Within r2SCAN+rVV10, a neutral Vac_{Te} center in trigonal Cd2TeSe in P3m1 (Te-rich) is found to have an E_f of 2.32 eV.

Within HSE06 hybrid DFT, a Mg_{La} center in monoclinic LaBi3Te6 in P21/m is found to have a (+/−) level relative to the valence band maximum of 0.26 eV and a (+/−) level's depth below the conduction band minimum of 0.87 eV.

The (0 0 1) face of orthorhombic Ir3B2 in Imma (outermost layer 2 Ir, subsurface B) was studied in r2SCAN meta-GGA, where its electron work function equals 5.55 eV.

A Cd_{i} center in tetragonal MgCdTe2 in P-4m2 was studied in r2SCAN+rVV10 with HSE06 band edges (remark: further charges may be stable), where its emission FWHM at 300 K for hole capture in charge state +1 equals 0.31 eV.

Within r2SCAN meta-GGA, the (100) surface of La2Pd2In in P4/mbm (ending in half a plane of In over Pd) is found to have a half the trace of the surface stress tensor (tensile positive) of 0.4 N/m.

A Tm_{Y} center in monoclinic YWN3 in C2/c (site 4e at 0 0.09 0.25, in the growth that favours it most) was studied in r2SCAN with HSE06 band edges, where its energy of defect formation with the Fermi level at the gap centre equals 0.10 eV.

A Vac_{O} center in tetragonal magnesium orthotitanate (site 8d at 0.03 0.26 0.75) was studied in r2SCAN with HSE06 band edges (remark: further charges may be stable), where its emission FWHM at 300 K for hole capture in charge state +1 equals 0.77 eV.

Within HSE06 hybrid DFT, rhombohedral bismuth(III) telluride in R3m is found to have a theoretical band gap energy E_g of the free-standing monolayer of 1.34 eV.

The Vac_{S}–Se_{S} complex in 2H-molybdenum(IV) sulfide in P63/mmc was studied in HSE06 hybrid DFT (remark: Se_S–v_S(-1) has its parts in two layers), where its association energy (positive if bound) for Fermi energy at the conduction band edge equals 0.00 eV.

Within r2SCAN+rVV10, orthorhombic SrAu2SnS4 in I222 is found to have an exfoliation energy of 29.3 meV/Å², an energy of exfoliation of 181 meV atom⁻¹ and a single-layer ionization energy (IE) of 6.52 eV.

Within r2SCAN meta-GGA, L12 Fe3Ge is found to have an average volume per atom of 12.3 Å³/atom. As measured, Fe3Ge (P63/mmc) has a volume of 12.21 Å³/atom (diffraction).

A neutral Ti vacancy in ZrTi2O in Cmmm (Ti-rich) was studied in r2SCAN meta-GGA, where its E_f equals 2.46 eV.

The (011) surface of SrAl2Te2Se2 in Cccm (ending in TeSe over SrAl2, from the bulk band edges) was studied in HSE06 hybrid DFT, where its ionization potential (IP) equals 6.17 eV.

The C_{O}–C_{O} complex in m-zirconium oxide was studied in r2SCAN meta-GGA (remark: a level of C_O–C_O may be missing), where its (4+/2+) level relative to the valence band maximum equals 1.49 eV, its (2+/+) level relative to the valence band maximum equals 2.76 eV, its (+/0) level relative to the valence band maximum equals 3.04 eV, its (0/2−) level relative to the valence band maximum equals 3.31 eV and its (2−/4−) level relative to the valence band maximum equals 3.82 eV.

Within r2SCAN+rVV10, SnSbSe4 in P2/m is found to have a layer thickness between outermost atomic planes of 3.24 Å, an interlayer spacing in the crystal of 6.25 Å and a shortest interatomic distance between layers of 3.67 Å.

Within HSE06 hybrid DFT, a random alloy of BiAl0.5Fe0.5O3 in R3c is found to have a theoretical electronic band gap of 3.45 eV.

Within r2SCAN meta-GGA, the (0 1 0) face of orthorhombic BaCuTe2O7 in Ama2 (outermost layer a half-occupied layer of O, subsurface O, from the bulk band edges) is found to have an EA of 5.90 eV.

triclinic Bi2O(SO4)2 in P-1 was studied in r2SCAN meta-GGA, where its theoretical electronic band gap equals 4.37 eV.

The (100) surface of ZnSe in Fm-3m (ending in ZnSe over ZnSe) was studied in r2SCAN meta-GGA, where its surface energy γ equals 0.26 J m-2. In the lab, ZnSe (F-43m) shows a surface energy of 0.6 J/m² ((110) face, fracture energy, fracture experiments).

The (1 0 1) face of orthorhombic CaZn2In in Pmma (outermost layer a half-occupied layer of Zn, subsurface In) was studied in r2SCAN meta-GGA, where its electron work function equals 4.08 eV.

Within r2SCAN meta-GGA, monoclinic Sr6FeIr2O12 in C2/m is found to have a ΔE_f of -2.32 eV/atom.

Within r2SCAN meta-GGA, the (001) surface of BaCuO2 in Cmcm (ending in BaCuO2 over BaCuO2, pattern: 2 of 2 that end so, from the bulk band edges) is found to have an EA of 2.60 eV.

A Co_{Hf} center in triclinic CaHfTi2O7 in P-1 (site 2i at 0.5 0.76 0.97) was studied in r2SCAN with HSE06 band edges (remark: further charges may be stable), where its number of unpaired spins in charge state +3 equals 2, its number of unpaired spins in charge state +2 equals 1, its number of unpaired spins in charge state 0 equals 5, its number of unpaired spins in charge state -1 equals 4 and its number of unpaired spins in charge state -2 equals 3.

The (011) surface of Sc3GeS2 in Immm (ending in half a plane of Sc over S, Sc and Ge) was studied in r2SCAN meta-GGA, where its half the trace of the surface stress tensor (tensile positive) equals -0.4 N/m.